First-principles data

Bi1 S2 Tl1 (space group R3̄m, no. 166), r2SCAN+rVV10 optimized structure
functional: DD-r2SCANH
remark: without spin–orbit coupling, which may invert its bands
theoretical band gap: 0.92 eV
experiment: band gap = 0.4 eV

Ge3 Ti5 (space group P6₃/mcm, no. 193)
functional: vdW-DF2
net moment: 0.00 μB/atom

LiH (space group Fm-3m)
functional: B3LYP
bulk modulus: 36 GPa
experiment: bulk modulus = 35.3 GPa (polycrystal, 298 K, isothermal, 6Li isotope, Born-Mayer fit, static compression)

NdFeO₃ perovskite
functional: rev-vdW-DF2
remark: in its own antiferromagnetic order; 4f moments left out
net moment: 0.00 μB/atom

Cs1 Te3 Tm1 Zn1 (space group Cmcm, no. 63)
functional: optB88-vdW
lattice constant a: 4.381 Å
lattice constant b: 16.756 Å
lattice constant c: 11.585 Å
experiment: a = 4.347, b = 16.712, c = 11.516 Å (153 K, diffraction, on the paper's own axes)

Yb (space group Fm3̄m, no. 225)
functional: DFT (r2SCAN)
longitudinal speed of sound: 2.10 km/s
transverse speed of sound: 1.18 km/s
Debye temperature: 106 K
experiment: Yb (fcc, Fm-3m): longitudinal speed of sound = 1820 m/s, or 1.82 km/s; Yb (phase not stated): Debye temperature = 118 K (low-temperature limit)

Al1 Re2 (space group I4/mmm, no. 139)
functional: B3LYP
lattice constant a: 3.019 Å
lattice constant c: 9.572 Å
experiment: a = 2.98, c = 9.58 Å (powder)

alpha-Sn (space group Fd3̄m, no. 227)
functional: hybrid DFT (HSE06)
volume: 35.3 Å³/atom
experiment: volume = 34.19 Å³/atom (diffraction)

tetragonal Nb₅Ge₃
functional: revPBE
lattice constant a: 10.257 Å
lattice constant c: 5.186 Å
experiment: a = 10.14, c = 5.15 Å (W5Si3 type)

Al (space group Fm3̄m, no. 225)
functional: LAK
bulk modulus: 97 GPa
experiment: bulk modulus = 75 GPa (pure, soft)

tetragonal Mn2B (space group I4/mcm)
functional: rev-vdW-DF2
lattice constant a: 5.041 Å
lattice constant c: 4.111 Å
experiment: a = 5.148, c = 4.208 Å (CuAl2 type, X-ray diffraction)

ZnTe (space group F-43m), on the r2SCAN+rVV10 structure
functional: r2SCAN+rVV10 with independent particles and HSE06's gap, at 589 nm
refractive index: 3.00
birefringence: 0.000
experiment: refractive index = 3.06 (cubic, point group -43m, single crystal, at 589 nm)

delta-NbNi₃
functional: PBE+D3
energy of formation: -0.33 eV/atom
experiment: formation enthalpy = -130 kJ/mol, or -0.33 eV per atom (give or take 0.049, by calorimetry)

Cu1 Fe1 S2 (space group I4̄2d, no. 122)
functional: DFT (r2SCAN)
energy of formation: -0.55 eV/atom
experiment: formation enthalpy = -190.4 kJ/mol (tetragonal, 298 K)

Ag1 Gd1 Ge1 (space group P6̄2m, no. 189)
functional: r2SCAN+rVV10
lattice constant a: 7.149 Å
lattice constant c: 4.224 Å
experiment: a = 7.154, c = 4.237 Å (single crystal, single-crystal X-ray diffraction)

Cu1 K2 Nb1 S4 (space group Fddd, no. 70)
functional: DFT (r2SCAN)
lattice constant a: 5.543 Å
lattice constant b: 13.192 Å
lattice constant c: 23.222 Å
experiment: a = 5.585, b = 13.132, c = 23.126 Å (diffraction, on the paper's own axes)

Cs2 Hg3 S4 (space group Ibam, no. 72)
functional: SCAN
volume: 29.9 Å³/atom
experiment: volume = 29.19 Å³/atom (293 K, diffraction)

pyrite-type OsS2 (space group Pa-3)
functional: DFT-PBE
lattice constant a: 5.662 Å
experiment: a = 5.619 Å (pyrite)

Pb7O4(BO3)Br3 (space group C2/c), on the r2SCAN structure
functional: PBE0
theoretical band gap: 3.49 eV

hydroxyl topaz (Al₂SiO₄(OH)₂) (space group Pnma, no. 62)
functional: DFT-PBE
lattice constant a: 9.047 Å
lattice constant b: 8.646 Å
lattice constant c: 4.718 Å

UO (space group Fm-3m)
functional: revPBE
energy of formation: -2.10 eV/atom

cubic SrF₂ (space group Fm3̄m, no. 225)
functional: r2SCAN0
volume: 16.0 Å³/atom
experiment: volume = 16.26 Å³/atom (diffraction)

In1 La4 S9 Sb1 (space group P4₁2₁2, no. 92)
functional: HSE06, corrected for spin-orbit coupling
energy of formation: -1.80 eV/atom

Ba3 O13 V4 (space group C2/c, no. 15)
functional: HSE06+D3
static permittivity: 9.7
experiment: static permittivity = 9.6 (polycrystal, microwave dielectric measurement)